DFT results

Task: estimate the r2SCAN+U result for Cr1 O6 V2 (P4₂/mnm).
Answer: bulk elastic modulus 219 GPa

Task: estimate the DFT-r2SCAN result for EuIr2Si2 (I4/mmm).
Answer: bulk elastic modulus 144 GPa

Q: What does r2SCAN+U give for Al1 O3 V1 (Pnma)?
A: The bulk elastic modulus is 241 GPa.

Task: estimate the DFT-r2SCAN result for Ca1 Mo1 O6 Sr2 (P2₁/c).
Answer: bulk elastic modulus 126 GPa

Task: estimate the DFT-r2SCAN result for hexagonal Li3P (P63/mmc).
Answer: bulk elastic modulus 41 GPa
Measurements on it find a bulk modulus of 30 GPa (hexagonal Na3As-type, powder, 300 K, XRD pressure-volume data).

Task: estimate the DFT-r2SCAN result for arsenopyrite-type RuSbTe.
Answer: bulk elastic modulus 118 GPa

Task: estimate the DFT-r2SCAN result for As2 La1 Ni2 Sr1 (P3̄m1).
Answer: bulk elastic modulus 86 GPa

Q: What does DFT-r2SCAN give for Co4 Ge6 Hf1 (I4̄2m)?
A: The bulk elastic modulus is 153 GPa.